First-principles data

rhombohedral Rh3Ca2As in #166, -0.5% (0001) biaxial strain / PET-OMAD-S (machine-learned potential) (remark: without LO-TO splitting) / highest-frequency Γ mode without LO–TO splitting 281 cm^-1
orthorhombic Ga2BaTe4 in #66 / r2SCAN (remark: without LO-TO splitting) / highest-frequency Γ mode without LO–TO splitting 235 cm^-1
orthorhombic Ga3InSb2As2 in #38 / HSE06 (remark: without LO-TO splitting) / highest-frequency Γ mode without LO–TO splitting 236 cm^-1
tetragonal Tl2VF4 in #139 / PBEsol (remark: without LO-TO splitting) / highest-frequency Γ mode without LO–TO splitting 464 cm^-1
SrAsH in P21/m, -1.6% biaxial strain in the (010) plane / r2SCAN (remark: without LO-TO splitting) / highest-frequency Γ mode without LO–TO splitting 1993 cm^-1
Sn3GeO8 in Cmmm / r2SCAN (remark: without LO-TO splitting) / highest-frequency Γ mode without LO–TO splitting 788 cm^-1
monoclinic AuCuTlRbI4 in #5, uniaxially strained by -1% along [100] / PBEsol (remark: without LO-TO splitting) / highest-frequency Γ mode without LO–TO splitting 248 cm^-1
WCuAl in P3112 / HSE06 (remark: without LO-TO splitting) / highest-frequency Γ mode without LO–TO splitting 362 cm^-1
rhombohedral Ga4CdSb4Te in #160 / r2SCAN (remark: without LO-TO splitting) / highest-frequency Γ mode without LO–TO splitting 221 cm^-1
rhombohedral SnMg2GeSe6 in #146 / PBEsol (remark: without LO-TO splitting) / highest-frequency Γ mode without LO–TO splitting 257 cm^-1
orthorhombic BAl3P3Sb in #25 / PBEsol (remark: without LO-TO splitting) / highest-frequency Γ mode without LO–TO splitting 531 cm^-1
monoclinic magnesium sesquicarbide in #12, (100) biaxial strain, ε∥ = +3%, ε⊥ = 0 / HSE06 (remark: without LO-TO splitting) / highest-frequency Γ mode without LO–TO splitting 1700 cm^-1
tetragonal PdCo2Mn in #99, under an applied pressure of 9 GPa / r2SCAN (remark: without LO-TO splitting) / highest-frequency Γ mode without LO–TO splitting 285 cm^-1
hexagonal ordered ScSb0.5P0.5 in #194 / HSE06 (remark: without LO-TO splitting) / highest-frequency Γ mode without LO–TO splitting 306 cm^-1
tetragonal MgRa2F6 in #139, using the Ba2MgF6 cell parameters / PBEsol (remark: without LO-TO splitting) / highest-frequency Γ mode without LO–TO splitting 559 cm^-1
delta′-dititanium nitride, -3% (100) biaxial strain / PBEsol (remark: without LO-TO splitting) / highest-frequency Γ mode without LO–TO splitting 727 cm^-1
hexagonal CSi3 in #187, +2.25% (0001) biaxial strain / GFN1-xTB (tight binding) (remark: without LO-TO splitting) / highest-frequency Γ mode without LO–TO splitting 671 cm^-1
rock-salt InN in Fm-3m, -1.5% uniaxial strain along [110] / SevenNet-l3i5 (machine-learned potential) (remark: without LO-TO splitting) / highest-frequency Γ mode without LO–TO splitting 290 cm^-1; vs lab value: InN (F-43m): highest zone-centre phonon 457 cm⁻¹ (film, Raman scattering)
monoclinic KSbTe2 in #15 / r2SCAN (remark: without LO-TO splitting) / highest-frequency Γ mode without LO–TO splitting 172 cm^-1
CdCuOS in P4/nmm, +1.5% biaxial strain in the (100) plane / PBEsol (remark: without LO-TO splitting) / highest-frequency Γ mode without LO–TO splitting 587 cm^-1
SnSeTe in P-3m1 / rVV10 (remark: without LO-TO splitting) / highest-frequency Γ mode without LO–TO splitting 151 cm^-1
SrPb5Te6 in C2/m, on the lattice of SrCa5Te6 / MACE-MPA-0 (machine-learned potential) (remark: without LO-TO splitting) / highest-frequency Γ mode without LO–TO splitting 130 cm^-1
CaGeIn4Se8 in R3m / PBEsol (remark: without LO-TO splitting) / highest-frequency Γ mode without LO–TO splitting 245 cm^-1
rhombohedral PdBaH2 in #166 / vdW-DF-cx (remark: without LO-TO splitting) / highest-frequency Γ mode without LO–TO splitting 1792 cm^-1
Al3NPAs in P3m1, -0.5% biaxial strain in the (11-20) plane / PBEsol (remark: without LO-TO splitting) / highest-frequency Γ mode without LO–TO splitting 672 cm^-1
orthorhombic GeSi5 in #44 / PBEsol (remark: without LO-TO splitting) / highest-frequency Γ mode without LO–TO splitting 499 cm^-1
zinc-blende beryllium telluride / PET-OMAD-S (machine-learned potential) (remark: without LO-TO splitting) / highest-frequency Γ mode without LO–TO splitting 468 cm^-1; vs lab value: BeTe (F-43m): highest zone-centre phonon 461 cm⁻¹ (film, Raman scattering)
α-IrV in #65, [010] axis strained by +2.4%, remaining dimensions unchanged / PBEsol (remark: without LO-TO splitting) / highest-frequency Γ mode without LO–TO splitting 322 cm^-1
PdPt2Bi2 in R-3m / PBEsol (remark: without LO-TO splitting) / highest-frequency Γ mode without LO–TO splitting 167 cm^-1
rhombohedral silver nitrate in #167, [0001]–[11-20] shear strain: +1.5% / r2SCAN (remark: without LO-TO splitting) / highest-frequency Γ mode without LO–TO splitting 1330 cm^-1
trigonal GaIn3Sb2As2 in #156 / PBEsol (remark: without LO-TO splitting) / highest-frequency Γ mode without LO–TO splitting 234 cm^-1
CaHgI2 in R-3m / LDA (remark: without LO-TO splitting) / highest-frequency Γ mode without LO–TO splitting 224 cm^-1